* KSrPuBr$_6$ (space group No. 163): r2SCAN+rVV10 shifted to the HSE06 gap refractive index at long wavelengths 1.66, electronic permittivity 2.76, refractive index at 589 nm 1.68, birefringence at long wavelengths 0.023, birefringence at 589 nm 0.025, Abbe number 45
* CsTlV$_2$Br$_8$ (space group No. 148): r2SCAN+U+rVV10 shifted to the HSE06 gap refractive index at long wavelengths 1.88, electronic permittivity 3.52, refractive index at 589 nm 1.95, birefringence at long wavelengths 0.008, birefringence at 589 nm 0.012, Abbe number 12
* Fr$_2$TlCoF$_6$ (space group No. 71): r2SCAN+U shifted to the HSE06 gap refractive index at long wavelengths 1.73, electronic permittivity 2.98, refractive index at 589 nm 1.78, Abbe number 15, onset of direct absorption at 1 per μm 2.86 eV, calculated onset above band gap 0.03 eV
* orthorhombic Ca$_3$AsN: r2SCAN shifted to the HSE06 gap refractive index at long wavelengths 2.64, electronic permittivity 6.96, refractive index at 589 nm 2.98, birefringence at long wavelengths 0.007, birefringence at 589 nm 0.016, onset of direct absorption at 1 per μm 1.79 eV
* Ba$_3$SrTa$_2$O$_9$ (space group No. 194): r2SCAN shifted to the HSE06 gap refractive index at long wavelengths 1.92, electronic permittivity 3.69, refractive index at 589 nm 1.95, birefringence at long wavelengths 0.050, birefringence at 589 nm 0.054, Abbe number 40
* C14H8N2S2 (space group P21/c): r2SCAN+rVV10 shifted to the HSE06 gap refractive index at long wavelengths 2.07, electronic permittivity 4.29, refractive index at 589 nm 2.24, birefringence at long wavelengths 0.259, birefringence at 589 nm 0.345, Abbe number 6.1
* Cm$_2$WN$_4$ (space group No. 70): r2SCAN shifted to the HSE06 gap refractive index at long wavelengths 2.69, electronic permittivity 7.22, refractive index at 589 nm 2.90, birefringence at long wavelengths 0.091, birefringence at 589 nm 0.071, onset of direct absorption at 1 per μm 2.35 eV
* Li$_2$HgO$_2$ (space group No. 139): r2SCAN shifted to the HSE06 gap refractive index at long wavelengths 2.17, electronic permittivity 4.73, refractive index at 589 nm 2.28, birefringence at long wavelengths 0.381, birefringence at 589 nm 0.432, onset of direct absorption at 1 per μm 3.35 eV
* double perovskite Sr$_2$InOsO$_6$: r2SCAN shifted to the HSE06 gap refractive index at long wavelengths 2.15, electronic permittivity 4.62, refractive index at 589 nm 2.25, birefringence at long wavelengths 0.024, birefringence at 589 nm 0.048, onset of direct absorption at 1 per μm 2.79 eV
* Li$_2$GaVO$_4$ (space group No. 2): r2SCAN+U shifted to the HSE06 gap refractive index at long wavelengths 1.94, electronic permittivity 3.75, refractive index at 589 nm 1.99, birefringence at long wavelengths 0.189, birefringence at 589 nm 0.247, Abbe number 20
* NaCaPaS$_4$ (space group No. 74): r2SCAN+rVV10 shifted to the HSE06 gap refractive index at long wavelengths 2.18, electronic permittivity 4.74, refractive index at 589 nm 2.30, birefringence at long wavelengths 0.179, birefringence at 589 nm 0.232, Abbe number 12
* Rb$_2$Ag$_2$HfSe$_4$ (space group No. 21): r2SCAN+rVV10 shifted to the HSE06 gap refractive index at long wavelengths 2.27, electronic permittivity 5.14, refractive index at 589 nm 2.41, birefringence at long wavelengths 0.021, birefringence at 589 nm 0.016, Abbe number 11
* Na$_2$Li$_3$CuO$_4$ (space group No. 12): r2SCAN shifted to the HSE06 gap refractive index at long wavelengths 1.90, electronic permittivity 3.60, refractive index at 589 nm 2.01, birefringence at long wavelengths 0.392, birefringence at 589 nm 0.510, Abbe number 9.0
* Ag$_4$GeO$_5$ (space group No. 79): r2SCAN shifted to the HSE06 gap refractive index at long wavelengths 4.63, electronic permittivity 21.5, birefringence at long wavelengths 3.231, birefringence at 589 nm 1.416, onset of direct absorption at 1 per μm 0.70 eV, calculated onset above band gap 0.16 eV
* layered LiFeO$_2$ (space group No. 166): r2SCAN+U shifted to the HSE06 gap refractive index at long wavelengths 2.07, electronic permittivity 4.30, refractive index at 589 nm 2.15, birefringence at long wavelengths 0.168, birefringence at 589 nm 0.204, Abbe number 17; vs experimental value: LiFeO2 (cubic, Fm-3m): refractive index 2.4 (single crystal, at 671 nm)
* BSeF (space group No. 11): r2SCAN+rVV10 shifted to the HSE06 gap refractive index at long wavelengths 2.04, electronic permittivity 4.17, refractive index at 589 nm 2.11, birefringence at long wavelengths 0.434, birefringence at 589 nm 0.504, Abbe number 22
* La$_6$Ga$_{11}$TaO$_{28}$ (space group No. 5): r2SCAN shifted to the HSE06 gap refractive index at long wavelengths 1.91, electronic permittivity 3.64, refractive index at 589 nm 1.94, birefringence at long wavelengths 0.023, birefringence at 589 nm 0.024, Abbe number 42; vs experimental value: La3Ga5.5Ta0.5O14 (alloy, P321): size of the birefringence 0.0295 (at 589.3 nm, optically positive, prism goniometry)
* Li$_4$BeN$_2$ (space group No. 166): r2SCAN shifted to the HSE06 gap refractive index at long wavelengths 2.03, electronic permittivity 4.13, refractive index at 589 nm 2.12, birefringence at long wavelengths 0.249, birefringence at 589 nm 0.295, Abbe number 17
* Mn4Ta2O9 (space group P-3c1): r2SCAN+U shifted to the HSE06 gap refractive index at long wavelengths 2.07, electronic permittivity 4.29, refractive index at 589 nm 2.13, birefringence at long wavelengths 0.080, birefringence at 589 nm 0.089, Abbe number 28
* CaAg2TiS4 (space group I-42m): r2SCAN shifted to the HSE06 gap refractive index at long wavelengths 2.47, electronic permittivity 6.09, refractive index at 589 nm 2.75, birefringence at long wavelengths 0.050, birefringence at 589 nm 0.118, onset of direct absorption at 1 per μm 2.55 eV
* SrAg$_2$F$_6$ (space group No. 63): r2SCAN shifted to the HSE06 gap refractive index at long wavelengths 1.65, electronic permittivity 2.72, refractive index at 589 nm 1.71, birefringence at long wavelengths 0.165, birefringence at 589 nm 0.208, Abbe number 11
* CaGa$_2$S$_4$ (space group No. 66): r2SCAN shifted to the HSE06 gap refractive index at long wavelengths 2.27, electronic permittivity 5.14, refractive index at 589 nm 2.35, birefringence at long wavelengths 0.159, birefringence at 589 nm 0.179, Abbe number 21
* Rb$_3$Li$_2$PbCl$_9$ (space group No. 164): r2SCAN+rVV10 shifted to the HSE06 gap refractive index at long wavelengths 1.82, electronic permittivity 3.30, refractive index at 589 nm 2.02, birefringence at long wavelengths 0.050, birefringence at 589 nm 0.295, onset of direct absorption at 1 per μm 2.14 eV
* NdYS$_3$ (space group No. 62): r2SCAN shifted to the HSE06 gap refractive index at long wavelengths 2.62, electronic permittivity 6.86, refractive index at 589 nm 2.83, birefringence at long wavelengths 0.040, birefringence at 589 nm 0.033, onset of direct absorption at 1 per μm 2.06 eV
* BaAgAsS$_3$ (space group No. 12): r2SCAN+rVV10 shifted to the HSE06 gap refractive index at long wavelengths 2.55, electronic permittivity 6.52, refractive index at 589 nm 2.82, birefringence at long wavelengths 0.218, birefringence at 589 nm 0.300, onset of direct absorption at 1 per μm 2.39 eV
* AgPdRhO$_4$ (space group No. 74): r2SCAN shifted to the HSE06 gap refractive index at long wavelengths 3.38, electronic permittivity 11.4, refractive index at 589 nm 4.13, birefringence at long wavelengths 0.157, birefringence at 589 nm 1.173, onset of direct absorption at 1 per μm 1.26 eV
* monoclinic HoP$_5$O$_{14}$ (space group No. 15): r2SCAN shifted to the HSE06 gap refractive index at long wavelengths 1.60, electronic permittivity 2.55, refractive index at 589 nm 1.61, birefringence at long wavelengths 0.028, birefringence at 589 nm 0.029, Abbe number 82
* InBr (space group Cmcm): r2SCAN+rVV10 shifted to the HSE06 gap refractive index at long wavelengths 2.72, electronic permittivity 7.40, refractive index at 589 nm 3.14, birefringence at long wavelengths 0.316, birefringence at 589 nm 0.521, onset of direct absorption at 1 per μm 1.71 eV; vs experimental value: electronic permittivity 6.5
* La2MgTe4 (space group I-42d): r2SCAN+rVV10 shifted to the HSE06 gap refractive index at long wavelengths 3.15, electronic permittivity 9.91, refractive index at 589 nm 3.89, birefringence at long wavelengths 0.006, birefringence at 589 nm 0.070, onset of direct absorption at 1 per μm 1.78 eV
* Na$_4$PaU$_3$N$_8$ (space group No. 166): r2SCAN shifted to the HSE06 gap refractive index at long wavelengths 2.38, electronic permittivity 5.65, refractive index at 589 nm 2.48, birefringence at long wavelengths 0.415, birefringence at 589 nm 0.464, onset of direct absorption at 1 per μm 2.76 eV
* Sr2BiInS5 (space group Cmc21): r2SCAN shifted to the HSE06 gap with spin–orbit coupling refractive index at long wavelengths 2.62, electronic permittivity 6.86, refractive index at 589 nm 2.90, birefringence at long wavelengths 0.109, birefringence at 589 nm 0.193, onset of direct absorption at 1 per μm 2.53 eV
* CeFeCl$_6$ (space group No. 12): r2SCAN+U+rVV10 shifted to the HSE06 gap refractive index at long wavelengths 2.07, electronic permittivity 4.27, refractive index at 589 nm 1.65, birefringence at long wavelengths 0.240, birefringence at 589 nm 2.217, onset of direct absorption at 1 per μm 1.81 eV